Computed values

GW (G0W0 from LDA) run on 3C-SiC (F-43m) finished: calculated energy gap = 2.26 eV [measured: band gap 2.3 eV (β (cubic, 3C))]
r2SCAN meta-GGA run on fcc calcium (Fm-3m), under 1 GPa pressure finished: V/N = 41.0 Å³ per atom [measured: Ca (Fm-3m) at ambient pressure: volume 43.93 Å³/atom (298 K, diffraction)]
r2SCAN meta-GGA run on LaLiSi3 (I4mm) finished: V/N = 18.8 Å³ per atom
rSCAN run on LiBeSb (P4/nmm) (remark: doubtful) finished: electron band mass = 0.60 m0
r2SCAN meta-GGA run on titanium monosulfide (P-6m2) finished: ⟨vF⟩ = 2.521 10⁵ m/s
DFT (PBE) run on wurtzite BP (P63mc), +2.4% biaxial strain in the (11-20) plane, other dimensions held finished: calculated lowest direct bandgap = 2.495 eV [measured: BP (F-43m): smallest direct gap 4.25 eV (film, photo- and electroreflectance)]
r2SCAN meta-GGA run on VWCS (R3m) finished: mass density = 9.411 g cm⁻³, average nearest-neighbour interatomic distance = 2.189 Å, lattice parameter a = 3.162 Å, lattice constant c = 17.04 Å, S-site bond length averaged over the 6 nearest neighbours = 2.593 Å
DFT (PBEsol) run on InAlN2 (R-3m), -1% biaxial strain in the (0001) plane finished: bulk modulus K = 229 GPa
PET-OMAD-S (machine-learned potential) run on Hf2ZrC2N (P3m1) finished: elastic tensor component C44 = 185.4 GPa, ν_VRH = 0.218, longitudinal sound velocity vl (polycrystalline) = 6.378 km s⁻¹, transverse elastic wave velocity in the polycrystal = 3.830 km s⁻¹, θD from the mean sound velocity = 549.3 K
r2SCAN meta-GGA run on LuAuGe (P6_3mc) finished: V/N = 19.9 Å³ per atom [measured: volume 19.68 Å³/atom (diffraction)]
DFT (PBEsol) run on zinc-blende CdSe (F-43m) finished: shear modulus (VRH average) = 15.38 GPa, Hill-averaged Young's modulus = 42.02 GPa, elastic tensor component C11 = 63.92 GPa, elastic tensor component C12 = 46.36 GPa, elastic tensor component C44 = 22.39 GPa, Γ-point frequency of the computational cell's topmost phonon branch = 182.7 cm-1 [measured: CdSe (F-43m): Young's modulus 53 GPa (film, on GaSb (211)B substrate, nanoindentation); CdSe (P63mc): shear modulus 15.29 GPa (polycrystal, 295 K, from pulse-echo speeds of sound)]
DFT-LDA run on lithium calcium silicate (I-42m) (remark: doubtful: it includes the strain energy of another functional's geometry) finished: heat of formation = -3.14 eV/atom